Calculated properties

PBE+D3(BJ) gives Ge1 S5 Se3 Sn3 (Pm, No. 6) ((001) biaxial strain, ε = +1.6%) (remark: doubtful) an electron effective mass of 0.17 m_e.

DFT (PBEsol) gives Hf3Ta3BC5 (Cm) (-0.8% biaxial strain in the (001) plane) a density of states within about 0.4 eV of the Fermi level of 0.268 states/eV per atom, an energy relative to the unstrained cell of 2.805 meV/atom and a mean in-plane stress, positive in tension of -4.947 GPa.

DFT (LDA) predicts that C14 Laves phase NbFe2 ((0001) biaxial strain, ε = -1.5%) (remark: doubtful) has a magnetic moment of 0.14 μB/atom.

MACE-MPA-0+D3(BJ) (machine-learned potential) gives BiSbSe3 (R3m) (remark: without LO-TO splitting) a highest zone-center phonon of 202 cm-1.

PET-OMAD-S (machine-learned potential) gives Ti2O3 (R-3c) a lowest optical phonon at the zone centre (negative if imaginary) of 185.9 cm⁻¹.

DFT (PBEsol) gives L12 Ni3Mn (remark: without LO-TO splitting) a highest zone-center phonon of 300 cm-1.

DFT (r2SCAN) gives NaLaScNbO6 (C2/m) (+1% uniaxial strain along [100]) a volume of 12.8 Å³/atom.

DFT (PBE) gives Ni2 Pt1 (I4/mmm, No. 139) a density of states within about 0.2 eV of the Fermi level of 1.582 states/eV per atom, a mean Fermi velocity of 2.823 10⁵ m/s, a spin polarisation near the Fermi level of -70.33 %, a largest spin moment on one atom of 0.708 μB, a Drude plasma energy (mean over directions) of 6.653 eV and a Drude plasma energy (in the basal plane) of 6.852 eV.

revTPSS predicts that K1 O6 Sc1 Sn2 (Amm2, No. 38) has a volume of 13.6 Å³/atom.

SevenNet-0 (machine-learned potential) gives Ge1 Pd1 Pt7 Si7 (Pm, No. 6) a shear modulus (Hill average) of 20.48 GPa, a Young's modulus (Hill average) of 58.56 GPa, a Poisson's ratio (Hill average) of 0.430, a longitudinal speed of sound in a polycrystal of 3.789 km/s, a transverse speed of sound in a polycrystal of 1.330 km/s and an elastic Debye temperature of 180.1 K.

DFT (PBE) predicts that Cr1 O8 V3 (C2/m, No. 12) has a magnetic moment of 0.42 μB/atom.

PBE+D3(BJ) predicts that In1 S1 (P-6m2, No. 187) has a lowest optical phonon at the zone centre (negative if imaginary) of 23.33 cm⁻¹.

DFT (PBE) gives zincblende AlP (F-43m, No. 216) ((110) biaxial strain, ε = +1.6%) a lowest optical phonon at the zone centre (negative if imaginary) of 409.6 cm⁻¹, a mean electronic relative permittivity of 8.209 and a long-wavelength refractive index (mean over directions) of 2.865. In experiments on unstrained AlP (F-43m), the electronic permittivity is 7.54 and the refractive index is 3.03 (near the band-gap wavelength).

GW (G0W0 from PBE) gives Ge1 Mg1 N2 (P3m1, No. 156) a computed band gap of 1.34 eV. Experimentally, Ge1 Mg1 N2 (Pna21) has a band gap of 4.28 eV (film, optical transmittance).

PET-OMAD-S (machine-learned potential) predicts that Al1 O4 Ta1 (Cmmm, No. 65) (under 9 GPa) has a lowest optical phonon at the zone centre (negative if imaginary) of 92.55 cm⁻¹.

GW (G0W0 from PBEsol) gives Ga1 In1 N3 Sc1 (P3m1, No. 156) a computed band gap of 2.47 eV.